Crystal	Symmetry	System	Functional	Remark	Computed electronic band gap [eV]	measured
K2NaLaF6	I4/m	+0.75% biaxial strain in the (001) plane	M05	-	9.08	-
C2HgN2O2	Cmce, No. 64	at 3 GPa	CAM-B3LYP	-	7.95	C2HgN2O2 (Cmce) at ambient pressure: optical gap = 4.4 eV (optical measurement)
TeAs2	P-3m1	+1.5% uniaxial strain along [1-100]	r2SCAN0	doubtful	0.33	-
Bi4Se7Si	P-3m1, No. 164	-3% biaxial strain in the (0001) plane	SCAN0	-	1.57	-
Al3MnSi2Zr3	P-62m, No. 189	-	LDA (VWN)	-	0.00	-
Cd4Se7TeZn4	Pmm2, No. 25	+4.5% shear strain between [001] and [100]	evGW@r2SCAN	-	1.60	-
As3GaIn3P	R3m, No. 160	at 4 GPa	HSE06 hybrid DFT	-	0.63	-
orthorhombic GeS	Pnma, No. 62	-	HSE06 hybrid DFT	-	1.72	band gap = 1.59 eV (single crystal, room-temperature absorption)
CdHg3Mg4S2Se6	Cm, No. 8	-2% uniaxial strain along [010]	PBEsol+D3(BJ)	-	0.48	-
Y5CoPd4	P4/mmm	on the lattice of Y5CoAg4	HSE06 hybrid DFT	-	0.00	-
B3 MgTe	-	-4.5% uniaxial strain along [111]	DFT (PBEsol)	-	2.15	unstrained MgTe (zincblende, F-43m): band gap = 3.4 eV (direct, low temperature)
AgAu2In	I4/mmm, No. 139	-	HSE06 hybrid DFT	-	0.00	-
La2TaNbO8	P2	-	HSE06 hybrid DFT	-	5.15	-
Ca2NPPb	P4/mmm, No. 123	-	rSCAN	-	0.00	-
C4H8N2O4	C2/m, No. 12	+2.4% shear strain between [100] and [010]	DD-RSH-CAM	-	7.12	-
Al2As5In3	R3m, No. 160	-	HSE06 hybrid DFT	-	1.11	-